Calculations on Nb4P5 (space group I4/m) with DFT-r2SCAN yield a lattice parameter a of 7.868 Å, a unit-cell edge length c of 4.983 Å, a crystallographic density Dx of 5.668 g/cc, a mean nearest-neighbour distance of 2.495 Å, a shortest Nb nearest-neighbour distance of 2.490 Å and a longest Nb bond length in the first coordination shell of 2.615 Å.

Calculations on rhombohedral In3Te2 (space group R-3m) (at 2 GPa) with DFT-r2SCAN yield a lattice parameter a of 4.303 Å, a unit-cell edge length c of 27.52 Å, a crystallographic density Dx of 6.769 g/cc, a mean nearest-neighbour distance of 3.050 Å, a shortest In nearest-neighbour distance of 3.029 Å and a longest In bond length in the first coordination shell of 3.132 Å.

With DFT-r2SCAN, we obtain for rhombohedral WTa3B3 (space group R3m) (at 12 GPa) a lattice parameter a of 3.166 Å, a unit-cell edge length c of 29.84 Å, a crystallographic density Dx of 14.60 g/cc, a mean nearest-neighbour distance of 2.204 Å, a shortest B nearest-neighbour distance of 2.178 Å and a longest B bond length in the first coordination shell of 2.451 Å.

Experiment gives C4H3F2N (Pbca) a = 5.551, b = 11.017, c = 13.597 Å (120 K, diffraction, on the paper's own axes). With r2SCAN+D3(BJ), we obtain for orthorhombic C4H3F2N (space group Pbca) a lattice parameter a of 5.461 Å, a lattice parameter b of 10.94 Å, a crystallographic density Dx of 1.719 g/cc and a mean nearest-neighbour distance of 1.169 Å.